First-principles data

Q: What does PBEsol give for Ta4FeIr3 in I4/mmm (on the lattice of Hf4FeIr3) (remark: doubtful: a control may not isolate what it is meant to, or may not be quite as described)?
A: The K_0 is 141 GPa.

Q: What does PBEsol give for tetragonal Co₂Pd₂Pt in I4mm?
A: The isotropic aggregate V_P is 5.168 km s⁻¹, the polycrystalline transverse sound velocity is 2.662 km s⁻¹ and the θ_D^el is 376.2 K.

Task: estimate the r2SCAN result for orthorhombic AgFeSnSe₄ in Imma.
Answer: theoretical band gap 0.00 eV

Q: What does vdW-DF3-opt1 give for trigonal Zr₂TiS₂Se₄ in P3m1 (+2% biaxial strain in the (0001) plane, other dimensions held) (remark: doubtful: the gap is so narrow that the bands may be crossed or inverted)?
A: The theoretical lowest direct bandgap is 0.216 eV.

Measurements on ZrSe3 (ZrSe3 type, P21/m) find an optical gap of 1.25 eV.
Task: estimate the SCAN+rVV10 result for orthorhombic ZrSe₃ (zirconium triselenide) in Cmcm.
Answer: theoretical band gap 0.55 eV

Q: What does WC give for LaYO3 in R-3 (at 3 GPa)?
A: The theoretical band gap is 3.93 eV.

Q: What does MACE-MPA-0 (machine-learned potential) give for monoclinic ZnSi₂O₅ in C2/c?
A: The formation energy from the elements is -2.50 eV atom⁻¹.

Task: estimate the WC result for tetragonal TiZnPb₂ in P4/mmm.
Answer: lowest zone-center optical phonon frequency (negative if imaginary) -36.72 1/cm

Q: What does MACE-MPA-0 (machine-learned potential) give for tetragonal Nb₅Ir₄Pd in P4/mmm (+2% uniaxial strain along [001], other dimensions held)?
A: The E(ε) − E(0) is 7.801 meV per atom and the applied uniaxial stress (σ > 0 for tension) is 7.511 GPa.

Q: What does r2SCAN give for rhombohedral In₃B₅P₆As₂ in R3m?
A: The N(E) within ~0.4 eV of E_F is 0.199 states/eV per atom.

Task: estimate the LDA result for CdMg3Te4 in Pmm2.
Answer: CBM effective mass 0.15 m0

Task: estimate the r2SCAN result for orthorhombic CaCu₂O₃ in Pmmn (+1% biaxial strain in the (001) plane).
Answer: N(E) within ~0.4 eV of E_F 0.283 states/eV per atom, E(ε) − E(0) 1.535 meV per atom and mean in-plane stress σ_∥ (positive = tensile) 1.954 GPa

Task: estimate the SevenNet-l3i5 (machine-learned potential) result for MoWSi4 in P4/nmm (-1% biaxial strain in the (001) plane).
Answer: E(ε) − E(0) 4.043 meV per atom and mean in-plane stress σ_∥ (positive = tensile) -4.844 GPa

Q: What does optB88-vdW give for triclinic Sc₂InGa₂N₅ in P-1 (remark: doubtful: it includes the strain energy of another functional's geometry)?
A: The formation energy from the elements is -1.04 eV atom⁻¹.

Q: What does PBEsol give for trigonal CaTlO₆I in P312?
A: The polycrystalline shear modulus in the Voigt-Reuss-Hill approximation is 37.51 GPa, the isotropic Young's modulus in the Voigt–Reuss–Hill (VRH) scheme is 98.60 GPa, the C11 is 186.7 GPa, the C12 is 108.8 GPa and the C13 is 48.35 GPa.

Task: estimate the LDA result for Sc2S2Se in R-3m.
Answer: hole eff. mass (directional harmonic avg.) 0.366 m0

Q: What does r2SCAN give for monoclinic Pd₅AuAgIn₅ in Cm (+1% biaxial strain in the (100) plane)?
A: The N(E) within ~0.4 eV of E_F is 0.376 states/eV per atom, the E(ε) − E(0) is 2.320 meV per atom and the mean in-plane stress σ_∥ (positive = tensile) is 1.684 GPa.

Task: estimate the PET-OMat-S (machine-learned potential) result for monoclinic V₅Pt₇ in C2/m (remark: without LO-TO splitting).
Answer: highest Γ-point phonon frequency 264 1/cm

Q: What does r2SCAN give for orthorhombic TiPd₃ in Pmmn (+1.5% biaxial strain in the (001) plane)?
A: The largest Pd–ligand distance in the first coordination shell is 2.826 Å and the (001) out-of-plane strain is -1.459 %.

Task: estimate the HSE06 result for monoclinic Ba₂SnTe₃ in C2/c (at 1.5 GPa).
Answer: theoretical band gap 2.09 eV

Q: What does r2SCAN give for cubic perovskite strontium molybdate(IV)?
A: The V/N is 12.5 Å3/atom.

Q: What does PET-MAD-S 1.6+D3(BJ) (machine-learned potential) give for monoclinic Ga₂IBr in C2/m (-1.6% biaxial strain in the (001) plane)?
A: The E(ε) − E(0) is 2.811 meV per atom and the mean in-plane stress σ_∥ (positive = tensile) is -0.840 GPa.

Q: What does PBEsol+D3(BJ) give for cubic Na₃SbO₄ (sodium orthoantimonate) in I-43m?
A: The hole eff. mass (directional harmonic avg.) is 2.108 m0.

Q: What does HSE06 give for orthorhombic W₂Mo in Cmcm?
A: The V/N is 15.7 Å3/atom.

Experiment gives CdS (F-43m) a volume of 24.81 Å³/atom (diffraction).
Q: What does PBEsol give for hawleyite (cadmium sulphide)?
A: The V/N is 24.7 Å3/atom.

Q: What does M08-SO give for rhombohedral CaSiH₆ in R-3?
A: The theoretical lowest direct bandgap is 6.495 eV.

Q: What does PBEsol+D3 give for orthorhombic BaCaHgP₂ in Cmc2₁?
A: The CBM effective mass is 0.15 m0.

Task: estimate the PBEsol result for La2TaNbO8 in C2 (+0.8% biaxial strain in the (100) plane).
Answer: hole eff. mass (directional harmonic avg.) 1.955 m0

Task: estimate the HSE06 result for monoclinic Pd₇Sn₃ in C2/m (+1% biaxial strain in the (001) plane).
Answer: N(E) within ~0.2 eV of E_F 0.334 states/eV per atom, E(ε) − E(0) 2.188 meV per atom and mean in-plane stress σ_∥ (positive = tensile) 2.044 GPa

Q: What does PBEsol give for orthorhombic Ta₃N₅ (tantalum(V) nitride) in Cmcm (+3% uniaxial strain along [100], other dimensions held)?
A: The theoretical band gap is 1.04 eV.

Q: What does PBEsol give for tetragonal Hf₈Ta in I4/mmm?
A: The formation energy from the elements is 0.11 eV atom⁻¹.

When MgCl2 (P-3m1) is measured, the volume is 22.68 Å³/atom (diffraction).
Task: estimate the GAM result for cubic MgCl₂ (magnesium chloride) in Fm-3m.
Answer: V/N 21.9 Å3/atom